GGA-PBE gives SnGe (space group P6<sub>3</sub>mc, no. 186) a length of lattice vector a of 4.388 Å, a unit-cell parameter c of 7.193 Å, a density ρ of 5.299 g/cm³, an average nearest-neighbour interatomic distance of 2.687 Å, a shortest Ge–neighbor distance in the first coordination shell of 2.687 Å and a first-shell Ge bond distance (max.) of 2.701 Å.

GGA-PBE predicts that ZrMn<sub>6</sub>Ge<sub>6</sub> (space group P6/mmm, no. 191) has a length of lattice vector a of 5.122 Å and a unit-cell parameter c of 8.136 Å. Measurements on it find a = 5.142, c = 8.104 Å (diffraction).

GGA-PBEsol gives Cd<sub>2</sub>HgTe<sub>3</sub> (space group I-4m2, no. 119) a volume of 34.4 Å3/atom.

r²SCAN gives YCd<sub>3</sub> (space group Fm-3m, no. 225) (at 4 GPa) a lowest optical-branch frequency at the BZ center (negative for an imaginary mode) of 109.8 cm^-1.

DFT-LDA predicts that rhombohedral LaAlO3 (space group R-3c) (+2% biaxial strain in the (0001) plane) has a hole effective mass (harmonic mean over directions) of 1.038 m0, a ΔE vs. the undeformed cell of 11.14 meV atom⁻¹ and a direction-averaged in-plane stress σ<sub>ip</sub> (positive for tension) of 8.563 GPa.

PET-OMat-S (machine-learned potential) gives MgHgO2 (space group P3m1) a volume of 15.0 Å3/atom.

GGA-PBE predicts that TiSnSi<sub>2</sub>O<sub>8</sub> (space group Immm, no. 71) has a polycrystalline shear wave velocity of 5.089 km s⁻¹ and a θ<sub>D</sub>^el of 785.8 K.

GGA-PBEsol gives AlBN<sub>2</sub> (space group P3m1, no. 156) (-3% biaxial strain in the (0001) plane) a length of lattice vector a of 2.756 Å, a unit-cell parameter c of 9.438 Å, a density ρ of 3.519 g/cm³, an average nearest-neighbour interatomic distance of 1.643 Å, a shortest N–neighbor distance in the first coordination shell of 1.517 Å and a first-shell N bond distance (max.) of 1.891 Å.

PBEsol+D3(BJ) gives layered α-lithium aluminum oxide (+0.75% biaxial strain in the (0001) plane) a hole effective mass (harmonic mean over directions) of 1.698 m0, a ΔE vs. the undeformed cell of 1.281 meV atom⁻¹ and a direction-averaged in-plane stress σ<sub>ip</sub> (positive for tension) of 3.701 GPa.

PET-MAD-S 1.6 (machine-learned potential) gives GeSi<sub>4</sub>C<sub>5</sub> (space group I-4, no. 82) a C44 of 223.8 GPa, a VRH Poisson's ratio of 0.167, a H<sub>V</sub> (empirical estimate) of 25.80 GPa, a longitudinal sound speed in the polycrystalline material of 10.58 km s⁻¹, a polycrystalline shear wave velocity of 6.689 km s⁻¹ and a θ<sub>D</sub>^el of 995.7 K.

GGA-PBEsol gives NbHfSr2O6 (space group P4/mmm) a density ρ of 6.732 g/cm³, an average nearest-neighbour interatomic distance of 2.190 Å, a length of lattice vector a of 4.056 Å, a unit-cell parameter c of 8.136 Å and a mean distance between the niobium site and the 6 closest atoms of 2.022 Å.

GGA-PBEsol gives Mg5Hg (space group P2/m) a mean distance between the mercury site and the 12 closest atoms of 3.121 Å.

GGA-PBEsol predicts that PbSn<sub>4</sub>S<sub>5</sub> (space group I4/mmm, no. 139) (+2% uniaxial strain along [110]) has an average Poisson strain of -0.175 %.

GGA-PBEsol gives LaYV<sub>2</sub>O<sub>6</sub> (space group P-3m1, no. 164) (no spin) a theoretical electronic band gap of 0.00 eV.

GGA-PBE gives CdHgZnS<sub>3</sub> (space group P3m1, no. 156) (-2% biaxial strain in the (0001) plane) a length of lattice vector a of 4.007 Å, a unit-cell parameter c of 10.24 Å, a density ρ of 5.534 g/cm³, an average nearest-neighbour interatomic distance of 2.450 Å, a shortest Zn–neighbor distance in the first coordination shell of 2.340 Å and a first-shell Zn bond distance (max.) of 2.422 Å.

rev-vdW-DF2 predicts that MoReS<sub>4</sub> (space group R3m, no. 160) (at 3 GPa) has a volume of 16.7 Å3/atom.

GGA-PBEsol gives Cu<sub>2</sub>As (space group P4/nmm, no. 129) an electronic density of states near the Fermi level (within about 0.2 eV) of 0.327 states/eV per atom.

r²SCAN gives MgCdSnGeO6 (space group R3) (+1.5% biaxial strain in the (0001) plane) a theoretical E<sub>g</sub> (direct) of 2.187 eV.

GGA-PBEsol predicts that hexagonal close-packed palladium has a mean magnitude of the group velocity on the Fermi surface of 2.508 10⁵ m/s, an isotropic shear modulus μ (Hill approximation) of 42.23 GPa, an isotropic Young's modulus in the Voigt–Reuss–Hill (VRH) scheme of 118.5 GPa, a C11 of 274.0 GPa, a C12 of 194.4 GPa and a C13 of 146.1 GPa. In experiments on Pd (Fm-3m), the shear modulus is 44.1 GPa (polycrystal, 293 K) and the Young's modulus is 117 GPa (cold worked).

r²SCAN predicts that LiAsF<sub>6</sub> (lithium hexafluoroarsenate) (space group R-3, no. 148) has a volume of 11.6 Å3/atom.

GGA-PBEsol gives B2 rhodium aluminide (space group Pm-3m, no. 221) a C44 of 120.3 GPa, a VRH Poisson's ratio of 0.297, a longitudinal sound speed in the polycrystalline material of 6.500 km s⁻¹, a polycrystalline shear wave velocity of 3.495 km s⁻¹ and a θ<sub>D</sub>^el of 492.5 K.

rigid-ion Morse (force field) predicts that GeSiO4 (space group Cmmm) (-0.8% uniaxial strain along [100]) has a volume of 8.8 Å3/atom.

GGA-PBEsol gives Ge<sub>9</sub>Si (space group I-4m2, no. 119) (remark: doubtful: the gap is so narrow that the bands may be inverted) an electron band mass of 0.12 m0.

DFT-LDA gives HfTaSe4 (space group C2/m) (-2% biaxial strain in the (001) plane) an electronic density of states near the Fermi level (within about 0.2 eV) of 0.355 states/eV per atom.

GGA-PBEsol gives HgPbSSe (space group Pmm2, no. 25) a density ρ of 6.813 g/cm³, an average nearest-neighbour interatomic distance of 2.656 Å, a length of lattice vector a of 4.355 Å, a b of 4.552 Å, a unit-cell parameter c of 6.378 Å and a mean distance between the lead site and the 4 closest atoms of 2.873 Å.

revPBE predicts that FeIr2Ni (space group P-6m2) (on the lattice of FeCo2Ni) has an electronic density of states near the Fermi level (within about 0.2 eV) of 1.141 states/eV per atom and a mean magnitude of the group velocity on the Fermi surface of 3.603 10⁵ m/s.

PBEsol+U predicts that gamma-copper iodide has a volume of 27.0 Å3/atom. As measured, it has a volume of 27.74 Å³/atom (diffraction).

PET-OMAD-S (machine-learned potential) predicts that Nb<sub>5</sub>C<sub>2</sub>N<sub>3</sub> (space group R-3m, no. 166) (+2% biaxial strain in the (10-10) plane) has a volume of 11.0 Å3/atom.

GGA-PBEsol gives wurtzite gallium nitride a bulk modulus B<sub>0</sub> of 189 GPa. In experiments on GaN (P63mc), the bulk modulus is 195 GPa (wurtzite).

mBJ gives Pb<sub>7</sub>S<sub>6</sub>Se (space group C2/m, no. 12) (+2% uniaxial strain along [001], other dimensions held) (remark: doubtful) an electron band mass of 0.22 m0.

r²SCAN predicts that ScInN2 (space group P3m1) has a volume of 15.0 Å3/atom.

GGA-PBEsol predicts that Ba2ZrS4 (space group I4/mmm) (+0.5% biaxial strain in the (001) plane) has a volume of 27.4 Å3/atom.